Simulation summary

Formula, Space group, System, Theory, Remark, Result, observed
α-cristobalite SiO2(101) with a single-silanol density of 4.9 nm⁻², -, "reaction Sn-O-H* + Ti(OMe)4 → Sn-O-Ti(OMe)3* + MeOH (next cycle's ligand exchange; following O-H* + SnCl4 → O-SnCl3* + HCl and then O-SnCl3* + H2O → O-SnCl2(OH)* + HCl and then O-SnCl2(OH)* + H2O → O-SnCl(OH)2* + HCl and then O-SnCl(OH)2* + H2O → O-Sn(OH)3* + HCl; the grafted Sn is bonded to one O and one OH of the surface), simulation cell of area 1.63 nm²", HSE06-D3(BJ)//r2SCAN+rVV10, the starting surface has a lower form, "theoretical gap of the thin slab with its surface states (before the step) 6.18 eV; highest occupied level of the slab (before the step, relative to vacuum) -8.82 eV; lowest unoccupied level of the slab (before the step, relative to vacuum) -2.64 eV", -
grain boundary diffusion of Mg along the Σ5 (310)[001] symmetric tilt grain boundary in fcc Cu, -, -, RPBE, the same calculation in r2SCAN missed its lab check; may depend on the cell's width, migration barrier of the Mg interstitial or interstitialcy (along [001]) 1.22 eV, -
hydroxylated anatase TiO2(001) surface (4.7 terminal OH/nm²), -, "Ti atom (in C11H19O2Ti; bonded to 2 O and 5 C, and to O of the surface) of the adsorbed product of the step O-Ti(C5Me5)(OMe)2* + H2O → O-Ti(C5Me5)(OH)(OMe)* + MeOH (earlier: Ti(C5Me5)(OMe)3 binds at O-H and loses OMe as MeOH), adsorbate coverage of 0.78 per nm²", HSE06 ΔSCF on r2SCAN+rVV10 geometries, "its lab check passed, but had no case like this; the real surface's full reconstruction is left out; the product may have lower forms; less sure for a transition metal in a compound", core-level Ti 2p3/2 binding-energy shift (relative to the substrate's own line) -1.38 eV, -
zirconium dioxide, P21/c, "monoclinic baddeleyite phase, a < b < c, β = 99°", DFT (r2SCAN), on a k-mesh that may miss the band edges, theoretical band gap 4.14 eV, band gap 5.5 eV